DFT results

CoCaCr4O8 (space group F-43m); DFT-r2SCAN (remark: not the ground state; doubtful); orientationally averaged effective hole mass (harmonic average) 5.147 m_0
WMoS3Se (space group P3m1), +1.6% (0001) biaxial strain; PET-OMAD-S+D3(BJ) (machine-learned potential); volume 17.4 Å³/atom
ordered PbS0.5Se0.5 (space group Amm2); DFT (LDA) (remark: doubtful); average electron effective mass 0.15 m_0
InN (indium mononitride) (space group P-6m2); rev-vdW-DF2; volume 13.6 Å³/atom [experiment: InN (P63mc): volume = 15.39 Å³/atom (diffraction)]
MoSeTe (space group P-6m2); PET-MAD-S 1.6+D3(BJ) (machine-learned potential); volume 22.9 Å³/atom
chalcopyrite BeGeP2, -1.5% uniaxial strain parallel to [001]; HSE06@PBE; calculated bandgap energy 1.44 eV
ordered Ta0.5Nb0.5C (space group R-3m), +3.6% (0001) biaxial strain; DFT-PBE; average DOS within approximately ±0.2 eV of the Fermi level 0.355 states/eV per atom; avg. Fermi velocity vF 7.214 10⁵ m/s; E_strain 51.01 meV atom⁻¹; average in-plane normal stress (+ tensile, − compressive) 19.10 GPa
Cs4GaNbBr12 (space group R-3m), +0.5% uniaxial strain along [1-100]; DFT-PBE; E_strain 0.014 meV atom⁻¹; uniaxial tensile stress (negative in compression) 0.044 GPa
ordered AlP0.5As0.5 (space group R3m); DFT-PBEsol; lowest zone-center optical phonon frequency (negative if imaginary) 85.14 cm⁻¹
ZrTi2 (space group P6/mmm), +1.5% biaxial strain in the (0001) plane; DFT-PBEsol; average DOS within approximately ±0.2 eV of the Fermi level 1.103 states/eV per atom; avg. Fermi velocity vF 2.328 10⁵ m/s; E_strain 4.340 meV atom⁻¹; average in-plane normal stress (+ tensile, − compressive) 3.268 GPa
Na4H3F (space group P4/mmm), +1.5% shear strain between [110] and [001]; SevenNet-l3i5 (machine-learned potential); E_strain 0.183 meV atom⁻¹; shear stress component 0.282 GPa
rocksalt scandium(III) nitride; DFT (LDA); average DOS within approximately ±0.2 eV of the Fermi level 0.031 states/eV per atom
Al3AsSb2 (space group Imm2); DFT-r2SCAN (remark: without LO-TO splitting); highest Γ-point phonon frequency 346 cm⁻¹
MoSSe, two-dimensional structure; HSE06@PBE (remark: doubtful); ionization potential (IP) 5.54 eV
RbAgF3 (space group Pm-3m); SevenNet-0 (machine-learned potential); Hill shear modulus 12.65 GPa; Young's modulus (Voigt–Reuss–Hill average) 34.47 GPa; second-order elastic constant C11 69.10 GPa; second-order elastic constant C12 28.12 GPa; second-order elastic constant C44 9.06 GPa; Poisson's ratio (Hill) 0.362
Ga3PAs2 (space group Imm2); DFT-PBEsol; average electron effective mass 0.05 m_0